Calculated properties

Task: estimate the LDA result for chalcopyrite AgGaS2 (under 2 GPa).
Answer: atomic volume 20.1 Å³/atom
Measurements on AgGaS2 (I-42d) at ambient pressure find a volume of 21.15 Å³/atom (diffraction).

Q: What does rev-vdW-DF2 give for WTe2 (Pmn21) (-3.6% biaxial strain in the (001) plane)?
A: The theoretical electronic band gap is 0.00 eV.
As measured, WTe2 (6-layer polytype, Pmn21) has a band gap of 0.03 eV (film, doped, 2 layers, 10 K, ARPES).

Task: estimate the GGA-PBEsol result for a two-dimensional crystal of ordered GeS0.5Se0.5.
Answer: minimum optical phonon frequency ω_min at the Γ point (imaginary modes negative) 76.04 cm-1

Task: estimate the GGA-PBE result for zinc-blende CdS.
Answer: Hill shear modulus 17.32 GPa, E_VRH 46.94 GPa, elastic stiffness coefficient c11 66.92 GPa, elastic stiffness coefficient c12 47.42 GPa and elastic stiffness coefficient c44 25.45 GPa
Experimentally, CdS (P63mc) has a Young's modulus of 45 GPa. Experimentally, CdS (hexagonal, P63mc) has a shear modulus of 15 GPa (293 K, polycrystal average from single-crystal data).

Task: estimate the SevenNet-l3i5 (machine-learned potential) result for YSc2N3 (P-3m1, #164) ((0001) in-plane biaxial strain of +1%).
Answer: elastic strain energy 2.953 meV atom⁻¹ and mean in-plane stress (negative in compression) 3.726 GPa

Q: What does PET-OMat-S (machine-learned potential) give for Co4BC (I422, #97)?
A: The formation energy is 0.08 eV/atom.

Task: estimate the r²SCAN result for MgCdW2O8 (P2) (+3.6% uniaxial strain along [001], other dimensions held) (remark: doubtful).
Answer: average nearest-neighbor distance 1.910 Å, minimum first-shell distance around Mg 2.138 Å and largest Mg–ligand distance in the first coordination shell 2.221 Å

Task: estimate the GGA-PBEsol result for AgIn (P-6m2, #187) (uniaxially strained by +1% along [11-20]).
Answer: lattice constant c 4.509 Å, density 9.249 g/cm3, average nearest-neighbor distance 2.911 Å, minimum first-shell distance around In 2.911 Å, largest In–ligand distance in the first coordination shell 3.223 Å and strain averaged over the two transverse directions -0.344 %

Task: estimate the Vashishta (force field) result for α-cristobalite SiO2 (P41212, #92) (under 6 GPa) (remark: doubtful: it relaxed to a cell whose proportions differ from the given one's by over 8%).
Answer: atomic volume 11.1 Å³/atom
Experimentally, SiO2 (P41212) at ambient pressure has a volume of 14.27 Å³/atom (296 K, diffraction).

Task: estimate the r²SCAN result for ordered In0.5Ga0.5 (Aem2, #39).
Answer: a 9.714 Å, lattice constant b 4.925 Å, lattice constant c 8.043 Å, density 6.371 g/cm3 and average nearest-neighbor distance 2.685 Å

Task: estimate the MACE-MPA-0 (machine-learned potential) result for SnZnSSe (R3m, #160).
Answer: elastic stiffness coefficient c11 51.01 GPa, elastic stiffness coefficient c12 27.13 GPa, elastic stiffness coefficient c13 14.74 GPa, elastic stiffness coefficient c33 41.57 GPa and elastic stiffness coefficient c44 -15.93 GPa

Q: What does GGA-PBE give for LiCo6P4 (P-6m2, #187) ((10-10) in-plane biaxial strain of +4.5%)?
A: The atomic volume is 11.9 Å³/atom.

Task: estimate the LDA result for B2PN (P-4m2, #115).
Answer: minimum optical phonon frequency ω_min at the Γ point (imaginary modes negative) 407.4 cm-1

Task: estimate the GGA-PBEsol result for WMoNi2 (Pmm2) (+1.6% biaxial strain in the (100) plane, other dimensions held).
Answer: DOS within ~0.2 eV of E_F 0.870 states/eV per atom, elastic strain energy 11.92 meV atom⁻¹ and mean in-plane stress (negative in compression) 9.303 GPa

Task: estimate the GGA-PBEsol result for TiSi (Cmmm, #65) (uniaxially strained by -0.8% along [001]).
Answer: atomic volume 14.1 Å³/atom

Q: What does PET-OMat-S (machine-learned potential) give for Zn3In (Pm-3m)?
A: The atomic volume is 18.1 Å³/atom.